DFT results

r2SCAN predicts that orthorhombic La₂Cu₉Ti₈Ru₄O₃₆ [Immm] has a bulk modulus of 226 GPa.
r2SCAN gives tetragonal Sc₆PtCu₂₆Al₃ [P-4m2] a shear modulus of 59 GPa and a Young's modulus of 156 GPa.
r2SCAN+rVV10 gives PdBi2 [Pa-3] a volume of 25.5 Å³ per atom. In experiments on PdBi2 (I4/mmm), the volume is 24.46 Å³/atom (diffraction).
r2SCAN gives Mo13N24 [P-6m2] a magnetic moment of 0.00 μB per atom.
HSE06 predicts that hexagonal Be₃Al₄As₄Te₃ [P6₃] has a volume of 22.7 Å³ per atom.
r2SCAN predicts that cubic Ga₂O₃(111) [Ia-3] has an ionization energy of 7.18 eV.
r2SCAN+U gives gamma′-V₂O₅ a bulk modulus of 30 GPa. Experimentally, V2O5 (Pmmn) has a bulk modulus of 50 GPa.
r2SCAN predicts that tetragonal NbP [I4₁md] has a density of 6.44 g/cm³, an energy above competing phases of -166 meV/atom, a cohesive energy of 6.02 eV/atom and a states at Fermi level of 0.05 per eV per atom. In experiments on it, the density is 6.504 g/cm³ (X-ray).
r2SCAN+rVV10 gives Ti8Sb6Se9S16 [P1] a volume of 23.6 Å³ per atom.
r2SCAN gives monoclinic NaLa₇Bi₇IO₃₂ [P2] a volume of 14.7 Å³ per atom.
r2SCAN gives hexagonal Ag₃Mg₂AsO₆ [P6₃/mcm] a density of 6.24 g/cm³, an energy above competing phases of -28 meV/atom and a cohesive energy of 4.21 eV/atom.
r2SCAN+rVV10 predicts that rhombohedral In₄Ga₃O₉(AsO₄) [R-3] has a shear modulus of 71 GPa and a Young's modulus of 187 GPa.
r2SCAN+rVV10 predicts that triclinic In₁₄NbTe₁₄(100) [P-1] has a surface energy of 0.24 J/m².
HSE06 predicts that tetragonal CdNi₂O₄ [I4₁/amd] has an energy above competing phases of 62 meV/atom.
r2SCAN predicts that cubic Ta₃Al₃C(111) [Fd-3m] has an adsorption energy of whole H2O in r2SCAN of -0.82 eV.
r2SCAN gives monoclinic NaSiSe₂ [P2/c] a shear modulus of 14 GPa and a Young's modulus of 34 GPa.